DFT results

formula & symmetry & system & method & volume [Å³/atom] & experimental value \\
\hline
PtAg3 & Pm-3m & at 2 GPa & SCAN & 16.2 & - \\
CrRh & Pmma & at 2 GPa & r2SCAN+rVV10 & 12.4 & - \\
VCu3 & Fm-3m & - & AM05 & 11.8 & - \\
Hf$_4$S$_5$Te$_3$ & Pm & +0.8% [100] uniaxial strain & HSE06+D3(BJ) & 24.4 & - \\
Mg$_6$AlGe & P4/mmm & - & OFR2 & 19.7 & - \\
BeZnSe$_2$ & P3m1 & -3% [0001] uniaxial strain & WC & 19.3 & - \\
MgCdZnSe$_3$ & P1 & - & PBEsol & 25.4 & - \\
Ga$_2$AsBi & I$\bar{4}$2d & - & HSE06 & 27.1 & - \\
Ti$_2$PtSi$_2$ & C2/m & - & HSE06 & 14.8 & - \\
AgHg$_2$GaSe$_4$ & I$\bar{4}$2m & - & PBEsol & 26.6 & - \\
Ti$_2$Ag & I4/mmm & -1% [100] uniaxial strain & r²SCAN & 17.0 & - \\
MgCd$_4$Te$_5$ & R3m & - & r²SCAN & 35.0 & - \\
SnTe & P63mc & - & r2SCAN+rVV10+SOC & 33.8 & SnTe (Fm-3m): volume = 31.55 Å³/atom (diffraction) \\
NaCl-type MgTe & - & 1 GPa & PET-OMat-S (machine-learned potential) & 26.1 & MgTe (P63mc) at ambient pressure: volume = 33.00 Å³/atom (diffraction) \\
Al$_4$PAs$_2$Sb & R3m & 6 GPa & PET-OMAD-S (machine-learned potential) & 21.9 & - \\
ZrNbGaC & P6$_3$mc & - & MACE-MPA-0 (machine-learned potential) & 15.9 & - \\
Na$_2$Li$_2$CaP$_2$ & R$\bar{3}$m & - & PBEsol & 19.2 & - \\
SrSn5Te6 & C2/m & - & HSE06 & 33.2 & - \\
Ti$_4$AuSnC$_2$ & P$\bar{6}$m2 & - & r2SCAN+SOC & 14.3 & - \\
BaCa$_2$Sr$_3$F$_6$ & C2/m & - & r²SCAN & 24.3 & - \\
Au$_3$Cu & I4/mmm & - & EAM (force field) & 15.3 & Au3Cu (Pm-3m): volume = 15.76 Å³/atom (diffraction) \\
monoclinic AcLaLi₄K₂As₄ & C2/m & - & PBEsol & 24.6 & - \\
Na2TaNbO6 & Imm2 & - & r²SCAN & 12.4 & - \\
SnC & Cm & - & PET-OMat-S (machine-learned potential) & 16.8 & - \\